Zr4NbC4 in I4/m, No. 87 by vdW-DF-C09 -> volume 14 Å³/atom
Pb3SnTe4 in C2/m, No. 12, biaxially strained by +0.5% in the (001) plane by DFT (r2SCAN) -> volume 34 Å³/atom
Ag2NiSn in P4/nmm, No. 129 by BEEF-vdW -> volume 18 Å³/atom
MgZn7O8 in Cm, +0.8% biaxial strain in the (100) plane by rigid-ion Morse (force field) -> volume 12 Å³/atom
ordered Hf2NiAs0.75P0.25 in Cm, No. 8 by DFT-PBEsol -> volume 16 Å³/atom
NbW7 in P4/mmm, No. 123 by hybrid DFT (HSE06) -> volume 16 Å³/atom
phosphorus pentafluoride in P4/n, No. 85 by rev-vdW-DF2 -> volume 13 Å³/atom
ZrPo in P63/mmc, No. 194, under uniaxial strain of +0.5% in the [1-100] direction by DFT-PBEsol -> volume 25 Å³/atom; vs observed: unstrained ZrPo (P63/mmc): volume 24.30 Å³/atom (diffraction)
Si5Ge6C in P3m1, No. 156 by GFN1-xTB (tight binding) -> volume 21 Å³/atom
In6AlSb7 in R3m, No. 160 by PBEsol+D3 -> volume 34 Å³/atom
NiAu6In2 in C2/m by DFT (r2SCAN) -> volume 17 Å³/atom
Pb2RuTaO6 in P4/mmm by TPSS -> volume 13 Å³/atom
ordered In0.125Ga0.375Al0.5N in P3m1, No. 156, under uniaxial strain of +2.25% in the [0001] direction by DFT (r2SCAN) -> volume 12 Å³/atom
carbon dioxide-I, pressure: 6 GPa by r2SCAN+D3(BJ) -> volume 11 Å³/atom; vs observed: CO2 (Pa-3) at ambient pressure: volume 14.82 Å³/atom (150 K, diffraction)
In3GaBSb5 in R3m, No. 160, under uniaxial strain of -3% in the [0001] direction by PET-MAD-S 1.6 (machine-learned potential) -> volume 30 Å³/atom
silica in Imma, No. 74 by DFT-PBEsol -> volume 11 Å³/atom; vs observed: SiO2 (P3221): volume 12.56 Å³/atom (diffraction)
Cd6S5Te in C2, No. 5 by DFT (r2SCAN) -> volume 27 Å³/atom
HfZrTa4Mo2C6 in Pm, -0.75% biaxial strain in the (010) plane by hybrid DFT (HSE06) -> volume 12 Å³/atom
SrYMg4Pt2 in Amm2 by HSE03 -> volume 23 Å³/atom
GaAlSe3 in Cmc21 by BEEF-vdW (remark: doubtful: it relaxed to a cell whose proportions differ from the given one's by over 8%) -> volume 26 Å³/atom
Li2YScTe4 in Imma, No. 74 by DFT-PBEsol -> volume 26 Å³/atom
Ni6Au2SnPb11 in Pm by MACE-MPA-0 (machine-learned potential) -> volume 23 Å³/atom
Co2RuNi2Al5 in P4mm, No. 99 by DFT-PBEsol -> volume 12 Å³/atom
Tl2MnSiS4 in I-42m, No. 121 by hybrid DFT (HSE06) -> volume 24 Å³/atom